DFT results

We ran DFT (PBEsol) on TiIrSi in Pnma (-0.5% uniaxial strain along [001]) and found that its electronic density of states near the Fermi level (within about 0.4 eV) is 0.638 states/eV per atom, its energy relative to the unstrained structure is 0.360 meV per atom and its uniaxial stress (+ tensile, − compressive) is -1.562 GPa.
We ran HSE06 hybrid DFT on Cu2CdSnS3Se in Cc and found that its electronic density of states near the Fermi level (within about 0.4 eV) is 0.151 states/eV per atom.
We ran DFT (PBEsol) on monoclinic Au$_{2}$Cs$_{3}$I in C2/c, No. 15 and found that its V/N is 49.1 Å^3/atom.
When orthorhombic TiOCl in Pmmn, No. 59 (uniaxial [010] strain of -2.25%) is calculated with rev-vdW-DF2 (remark: doubtful: the average over energy may be far from the value at the Fermi level itself, and can even change the other way), the electronic density of states near the Fermi level (within about 0.2 eV) is 0.507 states/eV per atom.
Experimentally, GaLaO3 (Pnma) has a band gap of 4.4 eV. We ran r2SCANh on cubic perovskite GaLaO$_{3}$ and found that its calculated direct band gap is 4.888 eV and its optical transition energy (median) is 9.542 eV.
When monoclinic Hg$_{2}$Pb$_{2}$STe$_{3}$ in C2/m, No. 12 is calculated with SOGGA, the electronic density of states near the Fermi level (within about 0.2 eV) is 0.327 states/eV per atom.
We ran DFT-LDA on tetragonal GaIn$_{7}$Sb$_{8}$ in P$\bar{4}$m2, No. 115 (uniaxial [110] strain of +0.8%) and found that its calculated E$_{gap}$ is 0.00 eV.
When tetragonal Co$_{6}$FeW in P4/mmm, No. 123 is calculated with MACE-MPA-0 (machine-learned potential) (remark: not the ground state), the bulk modulus B$_{0}$ is 193 GPa.